Calculated properties

trigonal Pd2Se3Tl [#164]
functional: HSE06
remark: doubtful
theoretical widest gap near the Fermi level: 0.713 eV
theoretical gap between filled and empty levels: 0.713 eV

trigonal ordered In0.125Ga0.5Al0.375Se [#156], Zn replacing Al (site 1 of 3), 1 in 12
functional: rVV10
remark: doubtful: the moment doesn't fit the electron count, so bands are partly filled on this k-mesh
theoretical widest gap near the Fermi level: 0.465 eV
theoretical gap between filled and empty levels: 0.000 eV

orthorhombic BCuSSe [#24]
functional: HSE06
theoretical widest gap near the Fermi level: 2.560 eV
theoretical gap between filled and empty levels: 2.560 eV

orthorhombic Rb2Sb2Sn [#72]
functional: HSE06
theoretical widest gap near the Fermi level: 1.201 eV
theoretical gap between filled and empty levels: 1.201 eV

trigonal ordered In0.375Ga0.125Al0.5P [#156]
functional: HISS
theoretical widest gap near the Fermi level: 2.008 eV
theoretical gap between filled and empty levels: 2.008 eV

rhombohedral Br6InRb2Sc [#148], neutral In self-interstitial, 30-atom cell
functional: HSE06
theoretical widest gap near the Fermi level: 2.378 eV
theoretical gap between filled and empty levels: 0.780 eV
net spin moment of the cell: 1 μB
largest spin moment on one atom: 0.219 μB

GaAl3PAs3 [P3m1], Ge substituting for P, 1 in 4
functional: HSE06
theoretical widest gap near the Fermi level: 1.717 eV
theoretical gap between filled and empty levels: 0.000 eV

trigonal O6PtSrTe [#149]
functional: HISS
theoretical widest gap near the Fermi level: 5.130 eV
theoretical gap between filled and empty levels: 5.130 eV

monoclinic ordered YSc1.5Ga0.5N3 [#12], Zr replacing Sc (site 1 of 2), 16.7% Zr
functional: r²SCAN+SOC
theoretical widest gap near the Fermi level: 0.795 eV
theoretical gap between filled and empty levels: 0.000 eV

monoclinic AuGaS2 [#9], Sn replacing Ga, 1 in 8
functional: r2SCAN
remark: doubtful
theoretical widest gap near the Fermi level: 0.671 eV

Ac2NOCl [P3m1], I substituting for Cl, 1 in 9
functional: r2SCAN
theoretical widest gap near the Fermi level: 2.042 eV
theoretical gap between filled and empty levels: 2.042 eV

Zn2OSe [I-42d], As substituting for Se, 1 in 8
functional: r2SCAN
theoretical widest gap near the Fermi level: 0.279 eV
theoretical gap between filled and empty levels: 0.215 eV

monoclinic CsIn5S8 [#12], Cl replacing S (site 3 of 4), 6.25% Cl
functional: r2SCAN
theoretical widest gap near the Fermi level: 1.745 eV
theoretical gap between filled and empty levels: 0.000 eV

chalcopyrite AlCuS2
functional: LC-ωPBE
theoretical widest gap near the Fermi level: 7.988 eV
theoretical gap between filled and empty levels: 7.988 eV
expt.: band gap 3.5 eV (optical absorption and thermoreflectance)

Ba2CdH6 [I4/mmm], neutral Ba-on-Cd antisite, 36-atom cell
functional: evGW@r²SCAN
theoretical widest gap near the Fermi level: 2.737 eV
theoretical gap between filled and empty levels: 2.737 eV

monoclinic ordered Cs1.5K0.5AuP [#6], neutral P-site vacancy (site 1 of 2), 32-atom cell
functional: r²SCAN0
theoretical widest gap near the Fermi level: 1.055 eV
largest spin moment on one atom: 0.037 μB